## K3B6O10Br (No. 160)
vdW-DF-cx results
unit cell dimension a: 10.155 angstrom
lattice parameter c: 8.824 angstrom
experiment: a = 10.115, c = 8.859 Å (single crystal)

## Ag7AsS6 (No. 198)
PBE0 results
unit cell dimension a: 10.591 angstrom
experiment: a = 10.475 Å (diffraction)

## Li2CdGeS4 (Pmn21)
vdW-DF2 results
unit cell dimension a: 8.010 angstrom
cell parameter along the b axis: 6.934 angstrom
lattice parameter c: 6.563 angstrom
experiment: a = 7.737, b = 6.85, c = 6.369 Å (single crystal, 295 K, single-crystal X-ray diffraction, on the paper's own axes)

## M'-YTaO4 (P2/c)
DFT (PBEsol) results
unit cell dimension a: 5.101 angstrom
cell parameter along the b axis: 5.426 angstrom
lattice parameter c: 5.286 angstrom
lattice parameter β: 96.71 degrees
experiment: a = 5.108 Å (powder XRD, on the paper's own axes)